Calculated properties

Compound  Symmetry  Case  experiment  Method  Remark  Result
MgSeO$_4$ (magnesium selenate)  Cmcm  -  MgSeO4 (phase not stated): formation enthalpy = -968.51 kJ/mol, or -1.673 eV/atom (298 K)  PBE  -  formation enthalpy -1.40 eV per atom
BaIr$_4$B$_4$  I4/m  NM calculation  -  r²SCAN  -  formation enthalpy -0.41 eV per atom
Ti$_2$VCo$_6$Ge$_3$  I4/mmm  -  -  r²SCAN  -  magnetic moment 0.58 μB/atom
Gd$_3$Ru  Pnma  -  -  r²SCAN  -  cell volume per atom 27.4 Å³/atom
PbCdF$_6$  R-3  -  -  r2SCAN+rVV10  -  volumetric mass density 6.07 g/cm^3; decomposition energy (negative if stable) -2 meV atom⁻¹; cohesive energy (E$_{coh}$) 3.49 eV per atom
matlockite-type calcium chloride fluoride  -  -  -  r2SCAN+rVV10  -  formation enthalpy -3.60 eV per atom
AgAuIn$_2$Se$_4$  Pc  -  -  r2SCAN+rVV10  -  shear elastic modulus 11 GPa; Young's modulus (Y) 31 GPa
ScCoH$_6$  C2/c  -  -  r²SCAN  -  formation enthalpy -0.27 eV per atom
Na$_2$WTcO$_6$  P2$_1$/m  element: Tc  -  PBEsol+U+V  -  average linear-response Hubbard U 5.39 eV; linear-response inter-site V averaged over the ligands 1.60 eV; PBEsol+U+V d-orbital weight at the VBM 33 %
HfZrCo4  F-43m  -  -  PBE  -  maximum local magnetic moment 0.59 Bohr magnetons; saturation magnetization 0.27 T; modulus of the electron spin polarization P(E$_F$) 36 %; ferromagnetic stabilization energy relative to the lowest competing magnetic order 3 meV per magnetic atom
gamma-MnO2  C2/m  double counting: following, kelvin: 600  -  PBEsol+DMFT at 600 K  -  smaller of the magnetic-ion shares of the valence and conduction band edge states in DMFT, taken as 0 when no gap exists or a wide band sets it 54 %
Li$_6$RhBr$_8$  I4/mmm  -  -  r2SCAN+rVV10  -  formation enthalpy -1.45 eV per atom
LuAc$_2$ScO$_6$  C2/m  -  -  HSE06  -  magnetic moment 0.00 μB/atom
NbSeBr$_3$  C2/c  -  -  r2SCAN+rVV10  -  volumetric mass density 4.78 g/cm^3; decomposition energy (negative if stable) 6 meV atom⁻¹; cohesive energy (E$_{coh}$) 3.76 eV per atom
YInN2  R-3m  -  -  r²SCAN  -  magnetic moment 0.00 μB/atom
Na$_2$FeRuO$_4$  P2/m  -  -  r2SCAN+U  the magnetic order is undecided  maximum local magnetic moment 3.97 Bohr magnetons; saturation magnetization 0.00 T; ferromagnetic stabilization energy relative to the lowest competing magnetic order -1 meV per magnetic atom
AlCrVO7  P-1  no spin  -  r²SCAN  -  computed E$_{gap}$ 1.57 eV
SrIr2As2  I4/mmm  -  -  PBE  -  magnetic moment 0.00 μB/atom
Fe$_2$NiN  C222$_1$  -  -  r²SCAN  -  shear elastic modulus 77 GPa; Young's modulus (Y) 203 GPa
hcp osmium  -  -  band gap = 0 eV (a metal, no gap)  PBE  -  computed E$_{gap}$ 0.00 eV
La$_3$Ta$_2$N$_6$  I4/mmm  -  -  r²SCAN  -  volumetric mass density 8.57 g/cm^3; decomposition energy (negative if stable) -153 meV atom⁻¹; DOS(E$_F$) 0.17 per eV per atom
Y$_2$FeO$_5$  C2  -  -  r2SCAN+U  the magnetic order is undecided  magnetic moment 0.00 μB/atom
RbTlBi$_2$O$_4$  C2  -  -  r²SCAN  -  computed E$_{gap}$ 2.20 eV
EuCuZnP$_2$  P3m1  -  -  r²SCAN  -  volumetric mass density 6.14 g/cm^3; decomposition energy (negative if stable) 17 meV atom⁻¹; cohesive energy (E$_{coh}$) 3.64 eV per atom; DOS(E$_F$) 0.62 per eV per atom